Simulation summary

Compound, Symmetry, Case, Method, Remark, Result, observed
Y6Cd2AlIn3, "I4mm, No. 107", -, HSE06, -, density of states within about 0.4 eV of the Fermi level 0.473 states/eV per atom, -
ScInN2, P-4m2, "+1.5% uniaxial strain along [001], other dimensions held", HSE06+BSE, -, refractive index at 589 nm with excitons 2.840, -
α-Si3N4, P31c, +6.75% shear strain between [0001] and [11-20], GFN1-xTB (tight binding), -, energy relative to the unstrained cell 13.33 meV/atom; shear stress 5.530 GPa, -
ZrS3, P21/m, -, LDA, -, lowest optical phonon at the zone centre (negative if imaginary) 76.08 cm⁻¹, -
Sr2Sn4Sb3As, "Cm, No. 8", -, r²SCAN, -, lowest optical phonon at the zone centre (negative if imaginary) 45.56 cm⁻¹, -
Zr4GaSi, "I422, No. 97", -, MACE-MPA-0 (machine-learned potential), without LO-TO splitting, top optical phonon 226 cm⁻¹, -
CsRbMg3SiAs4, "P2, No. 3", -, r²SCAN, -, computed band gap 1.46 eV, -
TaAu, "Cmme, No. 67", at 5 GPa, MACE-MPA-0 (machine-learned potential), -, lowest optical phonon at the zone centre (negative if imaginary) 30.83 cm⁻¹, -
Ca6ZrO8, "Fm-3m, No. 225", -, PBEsol, -, shear modulus (Hill average) 71.81 GPa; Young's modulus (Hill average) 176.0 GPa; elastic constant C11 200.3 GPa; elastic constant C12 59.92 GPa; elastic constant C44 72.91 GPa, -
SnPt3O8, "C2/m, No. 12", -, MVS, -, mean electron mass 1.02 electron masses, -
hexagonal vanadium disilicide, -, -, HSE06, -, volume 12.4 Å³ per atom, volume 12.82 Å³/atom (diffraction)
MgZn4S3Se2, "R3m, No. 160", -, PET-OMAD-S (machine-learned potential), -, volume 21.1 Å³ per atom, -